Computed values

With GGA-PBEsol, we obtain for tetragonal Cd1 I4 Li2 (I-42m, tetragonal) a C13 of 9.20 GPa, a C33 of 15.48 GPa, a C44 of 7.21 GPa, a ν (Hill average) of 0.303, a longitudinal wave speed cL in a polycrystal of 1.959 km/s and a S-wave velocity of the polycrystalline material of 1.041 km/s. With GGA-PBEsol, we obtain for rhombohedral Ca1 Sn1 Te2 (R-3m, rhombohedral) a C13 of 33.64 GPa, a C33 of 66.55 GPa, a C44 of 38.33 GPa, a ν (Hill average) of 0.260, a longitudinal wave speed cL in a polycrystal of 3.737 km/s and a S-wave velocity of the polycrystalline material of 2.127 km/s. Calculations on trigonal Al2 Mg2 S3 Te2 (P-3m1, trigonal) with rVV10 yield a C13 of 14.23 GPa, a C33 of 57.93 GPa, a C44 of 12.77 GPa and a ν (Hill average) of 0.271. With SOGGA, we obtain for tetragonal As1 Ca2 Na1 O1 (P4/mmm, tetragonal) a C13 of 19.95 GPa, a C33 of 134.0 GPa, a C44 of 41.27 GPa, a ν (Hill average) of 0.189, a longitudinal wave speed cL in a polycrystal of 6.162 km/s and a S-wave velocity of the polycrystalline material of 3.818 km/s. Calculations on Sc2Te3 (R-3c) with r²SCAN yield a C13 of 38.99 GPa, a C33 of 86.50 GPa, a C44 of 32.98 GPa, a ν (Hill average) of 0.284, a longitudinal wave speed cL in a polycrystal of 4.108 km/s and a S-wave velocity of the polycrystalline material of 2.256 km/s. Calculations on defect chalcopyrite magnesium gallium selenide with GGA-PBEsol yield a C13 of 31.03 GPa, a C33 of 52.13 GPa, a C44 of 29.74 GPa, a ν (Hill average) of 0.272, a longitudinal wave speed cL in a polycrystal of 3.659 km/s and a S-wave velocity of the polycrystalline material of 2.047 km/s. Calculations on rhombohedral Ir1 Rb1 Se2 (R-3m, rhombohedral) with GGA-PBEsol yield a C13 of 37.27 GPa, a C33 of 70.93 GPa, a C44 of 31.40 GPa, a ν (Hill average) of 0.265, a longitudinal wave speed cL in a polycrystal of 3.756 km/s and a S-wave velocity of the polycrystalline material of 2.123 km/s. With GGA-PBEsol, we obtain for tetragonal Hf2 Ni1 Zr1 (P4/mmm, tetragonal) a C13 of 100.1 GPa, a C33 of 165.4 GPa, a C44 of 67.73 GPa, a direction-averaged ωp of 4.210 eV, a bare in-plane plasma frequency ωp,ab of 4.217 eV and a c-axis Drude plasma frequency of 4.196 eV. Calculations on SrMg2Sb2O8 (R-3) with GGA-PBEsol yield a C13 of 36.95 GPa, a C33 of 58.55 GPa, a C44 of 27.11 GPa, a ν (Hill average) of 0.302, a longitudinal wave speed cL in a polycrystal of 4.521 km/s and a S-wave velocity of the polycrystalline material of 2.406 km/s. With GGA-PBEsol, we obtain for tetragonal Cu1 P2 Si1 (P-4m2, tetragonal) a C13 of 85.50 GPa, a C33 of 175.6 GPa, a C44 of 61.77 GPa, a direction-averaged ωp of 3.839 eV, a bare in-plane plasma frequency ωp,ab of 4.302 eV and a c-axis Drude plasma frequency of 2.682 eV. When YAlO3 (Pnma) is measured, the longitudinal speed of sound is 8.127 km/s (isotropic value from measured K). When YAlO3 (perovskite structure, Pnma) is measured, the transverse speed of sound is 4.57 km/s (polycrystal). Calculations on YAlO3 (P3m1) with GGA-PBEsol yield a C13 of 63.40 GPa, a C33 of 75.20 GPa, a C44 of 55.09 GPa, a ν (Hill average) of 0.335, a longitudinal wave speed cL in a polycrystal of 5.692 km/s and a S-wave velocity of the polycrystalline material of 2.837 km/s. With GGA-PBEsol, we obtain for hexagonal Li1 Sb1 Sr1 (P-6m2, hexagonal) a C13 of 9.47 GPa, a C33 of 72.35 GPa, a C44 of 16.18 GPa, a ν (Hill average) of 0.215, a longitudinal wave speed cL in a polycrystal of 3.930 km/s and a S-wave velocity of the polycrystalline material of 2.369 km/s. Calculations on CsNaHgS2 (I-4m2) with GGA-PBEsol yield a C13 of 13.28 GPa, a C33 of 33.17 GPa, a C44 of 8.68 GPa, a ν (Hill average) of 0.272, a longitudinal wave speed cL in a polycrystal of 2.818 km/s and a S-wave velocity of the polycrystalline material of 1.576 km/s. With GGA-PBEsol, we obtain for tetragonal Al3 As2 Cu1 Te2 (P-4m2, tetragonal) a C13 of 50.72 GPa, a C33 of 91.55 GPa, a C44 of 39.88 GPa, a ν (Hill average) of 0.294, a longitudinal wave speed cL in a polycrystal of 4.805 km/s and a S-wave velocity of the polycrystalline material of 2.598 km/s. With GGA-PBEsol, we obtain for hexagonal C1 Ni1 V1 (P-62m, hexagonal) a C13 of 238.1 GPa, a C33 of 425.1 GPa, a C44 of 170.5 GPa, a largest atomic spin magnetic moment of 0.097 μB, a ν (Hill average) of 0.304 and a longitudinal wave speed cL in a polycrystal of 8.144 km/s. With BEEF-vdW, we obtain for tetragonal Al2 Ca1 Te4 (I422, tetragonal) a C13 of 13.77 GPa, a C33 of 72.88 GPa, a C44 of 17.43 GPa and a ν (Hill average) of 0.322.